Computed values

At the DFT-r2SCAN level, Ti₁₅RuN₈ (Imm2, No. 44) shows a volume of 12.2 Å3/atom.
In experiments on LaZn3As3 (Pnma), the volume is 21.41 Å³/atom (296 K, diffraction). At the r2SCAN+rVV10 level, LaZn₃As₃ (Pnma, No. 62) shows a volume of 21.1 Å3/atom.